formula & space group & system & method & remark & result & measured \\
\hline
chalcopyrite CuAlS2 & I-42d & - & GGA-PBEsol & - & computed E_g^dir 1.558 eV & band gap = 3.6 eV (chalcopyrite) \\
Be4HfTi3Si4 & P2/m & niobium at the titanium position (site 3 of 3), 1 of 6 replaced & GGA-PBE & doubtful: it includes the strain energy of another functional's geometry & substitution energy 0.32 eV & - \\
In2Ga3P5 & Imm2 & - & PET-OMAD-S (machine-learned potential) & - & formation energy -0.31 eV per atom & - \\
Zr2Se3S3 & Pm & - & PBE+D3(BJ) & - & unit-cell edge length a 5.261 Å; b-axis lattice constant 3.677 Å; cell parameter along the c axis 9.069 Å; crystallographic density D_x 4.917 g/cc; average nearest-neighbor distance ⟨d_NN⟩ 2.417 Å; β (conventional cell) 97.03 deg & - \\
Cd3MgZn2O6 & P31m & (10-10) slab, 15.2 Å thick layer & MACE-MPA-0 (machine-learned potential) & - & surface energy γ 0.56 J m-2 & - \\
B2 IrAl & Pm-3m & (1 1 0) slab, 8.5 Å thick layer & GGA-PBE & doubtful: it includes the strain energy of another functional's geometry & surface energy γ 1.85 J m-2 & - \\
NaCl-type SrTe & - & (1 1 0) slab, 11.9 Å thick layer & GGA-PBE & - & CBM depth below vacuum 2.60 eV & SrTe (Fm-3m): electron affinity = 2.4 eV (temperature dependence of conductivity and thermionic emission) \\
GaAl3As3Sb & Cm & (0 1 0) slab, 8.1 Å thick layer & PBE+D3(BJ) & - & ionization potential (IP) 5.00 eV & - \\
W2S3Te & Pmn21 & sheet, 4 layers & GGA-PBE & doubtful & work function Φ 5.66 eV & - \\
Cu2InAlO4 & R-3m & (11-20) surface, 6.1 Å film & GGA-PBE & - & ionization potential (IP) 4.52 eV & - \\
PtNiCuAl3 & P4mm & neutral Al-on-Cu antisite, 24-atom cell, from the pure elements & MACE-MPA-0 (machine-learned potential) & - & formation enthalpy 1.21 eV & - \\
Bi2Sb2Se3Te3 & Pm & - & HSE06@PBE & - & computed band gap 0.30 eV & - \\
Pd3Zn & P63/mmc & neutral interstitial hydrogen, 24-atom simulation cell & GGA-PBE & - & largest host-atom relaxation distance 0.026 Å & - \\
Al7InGa2As4Sb6 & Pm & - & PET-MAD-S 1.6 (machine-learned potential) & - & formation energy -0.35 eV per atom & - \\
TaVH & Cm & (0 1 0) slab, 8.1 Å thick layer & PET-OMAD-S (machine-learned potential) & - & surface energy γ 2.51 J m-2 & - \\
RuRhAl2 & P4/mmm & manganese at the ruthenium position, 12.5% Mn doping & GGA-PBEsol & - & unit-cell edge length a 2.973 Å; cell parameter along the c axis 5.945 Å; average nearest-neighbor distance at the 8-coordinate dopant site 2.610 Å; volumetric strain based on volume per atom 0.004 % & - \\